DFT (r2SCAN) run on Bi2TeO6 (Aea2), +0.75% biaxial strain in the (001) plane finished: electron effective mass m* = 0.48 m₀
DFT (PBEsol) run on RbNaBa2P2 (P-4m2) finished: atomic volume = 35 Å^3/atom
hybrid DFT (HSE06) run on MgAl2GeN4 (I-42m, no. 121) finished: theoretical energy gap = 4.7 eV
PBE+U run on Ca2Eu2Ni3B5 (C2/m) finished: maximum local spin moment = 6.660 Bohr magnetons
hybrid DFT (HSE06) run on Na2VS2F (C2/m, no. 12), +1.12% shear strain between [010] and [100] (remark: doubtful: the result may have an error that comes from the set-up or the analysis) finished: maximum local spin moment = 1.819 Bohr magnetons
DFT (LDA) run on Mg2SnSiAs4 (I-4), +2% biaxial strain in the (100) plane finished: electron effective mass m* = 0.09 m₀
GW (G0W0 from r²SCAN) run on Na2MnSiSe4 (P-4, no. 81) finished: theoretical minimum vertical band gap = 3.167 eV
MACE-MPA-0+D3(BJ) (machine-learned potential) run on Ba3SiSe (Imma, no. 74) finished: formation energy = -0.8 eV atom⁻¹
r²SCAN+D3(BJ) run on C10H10Cl6IN2P (C2/m, no. 12) finished: atomic volume = 15 Å^3/atom
SOGGA run on RbErS2 (R-3m), at 6 GPa finished: atomic volume = 23 Å^3/atom [observed: RbErS2 (R-3m) at ambient pressure: volume = 26.67 Å³/atom (293 K, diffraction)]
DFT (PBEsol) run on iron monoboride (FeB) (P-6m2, no. 187), +0.75% uniaxial strain along [1-100] finished: atomic volume = 8 Å^3/atom [observed: unstrained FeB (Pnma): volume = 8.23 Å³/atom (300 K, diffraction)]
hybrid DFT (HSE06) run on NbCo6Al5 (Cmmm, no. 65) (remark: doubtful) finished: formation energy = -0.5 eV atom⁻¹
DFT (r2SCAN) run on ZrTiVN3 (P3m1, no. 156), -3% biaxial strain in the (11-20) plane finished: electronic DOS in a window of about ±0.2 eV centered on the Fermi energy = 0.514 states/eV per atom, total energy per atom referenced to zero strain = 32.88 meV atom⁻¹, average in-plane normal stress (+ tensile, − compressive) = -17.51 GPa
DFT (r2SCAN) run on Cu12Ga3Ge (Fmm2, no. 42), -0.5% biaxial strain in the (100) plane finished: maximum first-shell Ga–neighbour separation r_max = 2.613 Å, strain component in the direction normal to (100) = 0.350 %
r²SCAN+rVV10 run on Ge2W2S3Se5 (P3m1, no. 156) finished: mass density = 6.705 g/cm^3, average nearest-neighbor distance ⟨d_NN⟩ = 2.479 Å, a-axis lattice constant = 3.443 Å, c-axis length = 24.23 Å, mean distance d_avg of the 6 nearest atoms from the Ge site = 2.484 Å
DFT (PBEsol) run on kesterite CdCu2GeSe4 (I-4) finished: formation energy = -0.3 eV atom⁻¹
DFT (r2SCAN) run on rubidium tribromoplumbate (RbPbBr3) (Pnma, no. 62) finished: mass density = 4.905 g/cm^3, average nearest-neighbor distance ⟨d_NN⟩ = 3.089 Å, a-axis lattice constant = 9.539 Å, lattice constant b = 4.589 Å, c-axis length = 16.47 Å, mean distance d_avg of the 9 nearest atoms from the Rb site = 3.654 Å [observed: a = 9.354, b = 4.591, c = 16.372 Å (on the paper's own axes)]
DFT (LDA) run on carborundum (SiC) (P3m1, no. 156) finished: directionally averaged hole effective mass (harmonic mean) = 0.584 m₀, median of the optical transition energies = 7.312 eV [observed: SiC (6H, P63mc): hole mass = 1 m_e (single overall value)]
DFT (r2SCAN) run on wolframite-type nickel(II) molybdate (P2/c, no. 13), -0.8% uniaxial strain along [010] finished: net magnetic moment μ = 0.3 μB/atom
OFR2 run on 5H-BaCrO3 (P-3m1, no. 164) (remark: not the ground state) finished: net magnetic moment μ = 0.4 μB/atom
DFT (PBEsol) run on Ba2FeZnN (P4/mmm, no. 123) (remark: not the ground state; doubtful) finished: formation energy = -0.3 eV atom⁻¹
DFT (LDA) run on 8H-zinc(II) sulfide, +2.4% biaxial strain in the (11-20) plane finished: directionally averaged hole effective mass (harmonic mean) = 0.385 m₀ [observed: unstrained ZnS (phase not stated): hole mass = 0.58 m_e (300 K, zincblende and wurtzite not distinguished)]
DFT (r2SCAN) run on UPd2Al3 (P6/mmm, no. 191) (remark: not the ground state; doubtful) finished: min. optical phonon freq. at Γ (imag. as negative) = 120.0 cm-1
N12 run on Sc4SSe5 (C2/m), +2.4% uniaxial strain along [100], other dimensions held (remark: doubtful: the average over energy may be far from the value at the Fermi level itself, and can even change the other way) finished: electronic DOS in a window of about ±0.2 eV centered on the Fermi energy = 0.136 states/eV per atom